formula, symmetry, system, functional, remark, volume [Å³ per atom], measured
C11b Cr2Al, I4/mmm, -, mBEEF, -, 12.1, -
Ta2Si, I4/mcm, -, rSCAN, -, 16.0, -
In4P3As, P3m1, -, GFN1-xTB (tight binding), -, 27.0, -
vanadium oxide (VO4), "C2/c, #15", -, rVV10, -, 11.7, -
Hf4SnC2Se, "P-6m2, #187", -, PBEsol, -, 16.2, -
Zr3Si5, P-62m, -, MACE-MPA-0 (machine-learned potential), -, 16.7, -
PN2F5, "P1, #1", at a pressure of 3 GPa, rVV10, doubtful, 13.1, -
intermetallic Ta2Co, "I4/mcm, #140", -, HSE06, -, 15.2, volume = 15.49 Å³/atom (diffraction)
Cd7S2Se2Te3, "C2/m, #12", -, PET-OMAD-S (machine-learned potential), -, 23.6, -
strontium arsenide, "P-3m1, #164", -, PET-OMAD-S (machine-learned potential), -, 31.5, -
lanthanum titanium niobium germanide (La2TiNbGe2), "P-4m2, #115", -, r2SCAN, -, 23.8, -
zinc aluminum bismuth oxide (Zn2AlBiO6), "R3, #146", -3% biaxial strain parallel to (11-20), r2SCAN, -, 10.4, -
yttrium indium nitride (Y3InN), "Pm-3m, #221", +1.5% biaxial strain parallel to (001), BEEF-vdW, -, 23.0, -
yttrium scandium indium nitride (YScInN3), "I4mm, #107", +1.6% biaxial strain parallel to (001), PET-OMat-S (machine-learned potential), -, 13.4, -
LaRu2Si2N, I4/mmm, -, BEEF-vdW, -, 16.3, -
intermetallic Mo2IrNi, "P4/mmm, #123", -, PBEsol, -, 13.7, -
ilmenite-type MnNiO3, R-3, -, r2SCAN, -, 9.3, -
lead mercury telluride (Pb2Hg3Te5), "I-4m2, #119", -, r2SCAN, -, 40.3, -
copper zinc lead selenide (Cu2ZnPbSe4), "I-4, #82", -, PET-OMat-S (machine-learned potential), -, 24.6, -
BaPbZnO2Br2, "Cm, #8", -, PBEsol, -, 22.6, -
ordered In2S2Te0.5Se0.5, "Imm2, #44", -, MACE-MPA-0+D3(BJ) (machine-learned potential), -, 30.6, -
CuGeAs2, "I-42d, #122", -, PBEsol, -, 21.0, -
calcium magnesium telluride (Ca4MgTe5), "Immm, #71", -1% biaxial strain parallel to (001), r2SCAN, -, 30.8, -
intermetallic HfPtPdZn, "I-4m2, #119", -, PET-OMAD-S (machine-learned potential), -, 15.6, -
Ga2Al3BN2As4, "Cm, #8", -, r2SCAN, -, 17.4, -
lithium indium fluoride (LiIn4F5), "I4/m, #87", -, PBEsol, -, 16.3, -
Ca2TlIO6, R3, -, PBEsol, -, 15.3, -
niobium ruthenium silicide (NbRuSi), "I4mm, #107", -, optB88-vdW, -, 14.8, -
Na2Cu2TiTe4, C2/m, -, PBEsol, -, 23.8, -
ordered Sc0.75Al0.25N, "Pm-3m, #221", under uniaxial strain of -1.5% in the [001] direction, PET-OMAD-S (machine-learned potential), -, 10.5, -
alpha-VIr, Cmmm, -1.2% uniaxial strain along [010], HSE06, -, 13.4, unstrained VIr (Cmmm): volume = 13.67 Å³/atom (diffraction)
Ti2RhCuAl2, P-6m2, -, optB88-vdW, -, 14.8, -